DFT results

TiPt12In3 in Im-3m by r2SCAN -> cell volume per atom 15.9 Å^3/atom
orthorhombic Ca3VN3 in Cmcm, ion: Cu, by: interstitial, directions: 1 by a learned potential (on structures that it relaxed and DFT didn't) -> MLIP migration barrier of interstitial Cu along the lowest-energy path 0.55 eV
trigonal SrZnO2 in P3121 by r2SCAN -> heat of formation -2.30 eV/atom
triclinic K2MgMoO2(PO4)2 in P1 by r2SCAN -> crystallographic density Dx 3.09 g/cm³, E_compound − E_competing phases -7 meV atom⁻¹, cohesive energy per atom 5.28 eV/atom
tetragonal CoZn3(1 0 1) in I4/mmm by r2SCAN -> surface energy per unit area 1.50 J m-2
chalcopyrite CdSiAs2 by evGW0 from r2SCAN -> Eg^dir (evGW₀) 1.55 eV; vs experiment: band gap 1.55 eV (chalcopyrite)
orthorhombic TaW3(1 1 4) in Immm by r2SCAN -> surface energy per unit area 3.69 J m-2
orthorhombic Zr3Fe4Si4 in Immm by r2SCAN -> elongation of the equilibrium crystal shape 1.04, flatness of the crystal's equilibrium form 1.116, surface area fraction of the dominant form on the equilibrium crystal shape 41 %, weighted surface energy of the Wulff shape 2.02 J m-2, energy of formation of a 5 nm nanocrystal -0.386 eV/atom, Wulff shape sphericity Ψ 0.95
orthorhombic AgAlSeS in I212121 by r2SCAN+rVV10 -> total magnetic moment per atom 0.00 μB per atom
monoclinic Hf3C2O in C2/m, native C interstitial by r2SCAN -> effective volume of one added carbon atom 12.6 Å^3, net cell magnetic moment change ΔM for one added C atom 0.00 Bohr magnetons
monoclinic BaBi2O4 in C2/m by QSGW -> Eg^dir (QSGW) 5.21 eV
Pb3(AsO4)2 in R-3m by r2SCAN -> heat of formation -1.43 eV/atom; vs experiment: Pb3(AsO4)2 (P21/c): formation enthalpy -1780.2 kJ/mol, or -1.4193 eV/atom (298 K)
tetragonal BaO2 in I4/mmm by r2SCAN+rVV10 -> bulk elastic modulus 82 GPa; vs experiment: bulk modulus 105 GPa
tetragonal K2MgSnS4(1 0 1) in I-4 by r2SCAN -> surface energy per unit area 0.45 J m-2
triclinic LiZr8Nb7C16 in P-1 by r2SCAN -> computed E_gap 0.00 eV
rhombohedral Sc5Ti3N8 in R-3m by PBEsol -> heat of formation -2.03 eV/atom
Ga5As3Te3 in Pmm2 by r2SCAN -> elastic shear modulus 32 GPa, E 78 GPa
trigonal LiNi2S2(0001) in P-3m1 by BEEF-vdW, on RPBE's structures -> BEEF-vdW chlorine adsorption energy E_ads -1.69 eV
rock-salt ScP by RPA on RPBE's orbitals, for r2SCAN's lowest face -> E_surf (RPA) 1.01 J m-2
orthorhombic ZnSn2O5 in Cmcm, Ga-on-Sn substitution by the study of a defect (r2SCAN, against HSE06's band edges, with one trapped carrier's self-interaction removed) -> defect formation energy for a midgap Fermi level, minimized over the allowed atomic chemical potentials 1.20 eV
rhombohedral Bi4SeS2 in R-3m by r2SCAN+D4 -> elastic shear modulus 16 GPa, E 42 GPa
hexagonal SrIn2P2 in P63/mmc by the study of doping limits (r2SCAN+rVV10, against HSE06's band edges) -> n-type pinning energy below the CBM -0.156 eV, p-type Fermi-level pinning energy above the valence-band maximum -1.14 eV
trigonal CaNiTeO6 in P312 by r2SCAN+U (remark: without LO-TO splitting) -> highest-frequency Γ mode without LO–TO splitting 707 cm-1
monoclinic Hf2ZrC2(1 0 -1) in C2/m by r2SCAN -> adsorption energy of intact NH3 (r²SCAN) -1.11 eV
Mn7InN2 in P4/mmm by r2SCAN -> heat of formation -0.32 eV/atom
hexagonal YCo3Ga2(10-10) in P6/mmm by r2SCAN -> r2SCAN-calculated hydrogen adsorption energy ΔE_H -1.05 eV, r2SCAN-calculated oxygen adsorption energy ΔE_O -2.58 eV, E_ads(H) − E_ads(O) (r2SCAN) 1.53 eV
rhombohedral AgCrSe2 in R3m by r2SCAN -> largest local moment 2.93 Bohr magnetons, spontaneous magnetization 0.00 T, magnetic energy difference ΔE = E_other − EFM (lowest-energy other order) -2 meV per magnetic atom; vs experiment: ordered moment 2.55 μB (for Cr, powder neutron diffraction), saturation moment per atom 0.7 μB (hexagonal delafossite-type, polar R3m, single crystal, in a saturating field, pulsed-field magnetization)
orthorhombic Sr3MnTiO7 in Cmcm by r2SCAN+U -> elastic shear modulus 95 GPa, E 236 GPa
hexagonal ThRhGa in P-62m by r2SCAN -> elastic shear modulus 41 GPa, E 112 GPa
2H-AgAlO2 by the study of doping limits (r2SCAN, against HSE06's band edges) -> n-type pinning energy below the CBM 0.55 eV, p-type Fermi-level pinning energy above the valence-band maximum -0.61 eV
hexagonal CaNi3Al2 in P6/mmm by r2SCAN+rVV10 -> bulk elastic modulus 118 GPa
orthorhombic RbSnBr3 in Pnma by rev-vdW-DF2 -> heat of formation -1.24 eV/atom